Simulation summary

Sr (Fm-3m, #225) | optB86b-vdW | compression modulus: 13 GPa [observed: bulk modulus = 11.61 GPa]
orthorhombic Ba2YCu3O7 | r2SCAN+D3, Reuss's bound, as under hydrostatic pressure | compression modulus: 127 GPa [observed: bulk modulus = 106 GPa (powder, 0 K, ultrasonic pulse-echo)]
bcc V | DFT-r2SCAN | compression modulus: 193 GPa [observed: bulk modulus = 161.9 GPa (298 K)]
ε-FeSi | AM05 | compression modulus: 244 GPa [observed: bulk modulus = 184.7 GPa (B20, powder, 300 K, X-ray diffraction in diamond anvil cell)]
wurtzite-derived BeSiN2 | vdW-DF2 | compression modulus: 207 GPa
rock-salt BaSe (Fm-3m) | DFT-PBEsol | compression modulus: 40 GPa [observed: bulk modulus = 36 GPa (rock-salt)]
C2 Ca1 K2 O6 (R-3m, #166) | RPBE, Reuss's bound, as under hydrostatic pressure | compression modulus: 23 GPa [observed: bulk modulus = 46.9 GPa (single crystal, 295 K, single-crystal and powder synchrotron XRD in a diamond anvil cell)]
hcp Mg (P63/mmc) | RPBE | compression modulus: 34 GPa [observed: bulk modulus = 34.6 GPa (single crystal, from single-crystal elastic constants)]
BaTiSi3O9 (P-6c2) | HSE06+D3 | compression modulus: 126 GPa [observed: bulk modulus = 117.9 GPa (benitoite, low-pressure hexagonal, single crystal, single-crystal X-ray diffraction compression)]
3C-SiC (F-43m) | vdW-DF3-opt2 | compression modulus: 216 GPa [observed: bulk modulus = 220 GPa (β)]
rock-salt TaC | PBE0 | compression modulus: 355 GPa [observed: bulk modulus = 330 GPa (298 K, isothermal)]
AlB2-type TaB2 (P6/mmm) | AM05 | compression modulus: 324 GPa [observed: bulk modulus = 336.3 GPa (AlB2-type hexagonal, powder, equation of state from high-pressure X-ray diffraction)]
B1 Fe1 O4 Pb1 (Pnma, #62) | rVV10 | compression modulus: 80 GPa
α-Sr3(PO4)2 (R-3m) | DFT-r2SCAN | compression modulus: 96 GPa [observed: bulk modulus = 89.5 GPa (powder, room-temperature synchrotron XRD in multianvil press to 20 GPa)]
zircon-type GdVO4 | BLYP | compression modulus: 113 GPa [observed: bulk modulus = 114.6 GPa (powder, ultrasonic measurements)]
Fe4 O5 (Cmcm, #63) | PBEsol, Reuss's bound at 300 K, on the crystal relaxed again in that | compression modulus: 182 GPa [observed: bulk modulus = 185.7 GPa (high-pressure Fe4 O5, X-ray diffraction under compression)]
Ba1 F4 Mn1 (Cmc21, #36) | revPBE+D3, Reuss's bound, as under hydrostatic pressure | compression modulus: 47 GPa
B2 Hf1 O5 (P21/c, #14) | PBE+D3 | compression modulus: 225 GPa [observed: bulk modulus = 223 GPa (single crystal, synchrotron single-crystal X-ray diffraction in a diamond anvil cell)]
Al2 H2 O6 Si1 (Pnma, #62) | BEEF-vdW | compression modulus: 146 GPa
Cs2 F6 K1 Mn1 (Fm-3m, #225) | PBE+U | compression modulus: 31 GPa
cubic RbBH4 (F-43m) | BEEF-vdW | compression modulus: 12 GPa [observed: RbBH4 (Fm-3m): bulk modulus = 14.5 GPa]
B3 Ca4 Gd1 O10 (Cm, #8) | r2SCAN0 | compression modulus: 112 GPa
TmZn (Pm-3m) | DFT-r2SCAN | compression modulus: 72 GPa [observed: bulk modulus = 70.7 GPa (300 K)]
hcp Y (P63/mmc) | HSEsol | compression modulus: 43 GPa [observed: bulk modulus = 40 GPa (hcp, equation of state fit)]